Calculated properties

- hexagonal GdB₃O₆ (gadolinium metaborate) (No. 188): r2SCAN meta-GGA formation energy -2.8 eV/atom
- triclinic Cl₄Cs₆F₂₄PdTa₄ (No. 2): r2SCAN+rVV10 formation energy -3.2 eV/atom
- BaTcO3 (Pm-3m): r2SCAN meta-GGA formation energy -2.4 eV/atom
- monoclinic S₅Sn₂Tl₂ (No. 15): r2SCAN+rVV10 formation energy -0.5 eV/atom
- 3C-silicon carbide (No. 216): r2SCAN+rVV10 formation energy -0.3 eV/atom [observed: formation enthalpy -73.1 kJ/mol (give or take 0.033, at 298 K)]
- rhombohedral Co₃Nb₂Sn₂ (No. 160): r2SCAN meta-GGA formation energy -0.2 eV/atom
- tetragonal Cu₃O (No. 134): r2SCAN meta-GGA formation energy -0.3 eV/atom
- CaN4 (Pnma): DFT (PBEsol) formation energy -0.3 eV/atom
- Cr2SiB2 (Cmmm): r2SCAN meta-GGA formation energy -0.3 eV/atom
- rhombohedral SnP₂O₆ (tin(II) metaphosphate) (No. 148): r2SCAN meta-GGA formation energy -2.1 eV/atom
- monoclinic CdGaGeInN₄ (No. 7): r2SCANh formation energy -0.2 eV/atom
- rhombohedral CdI₂Sb₂ (No. 166): vdW-DF-cx formation energy -0.3 eV/atom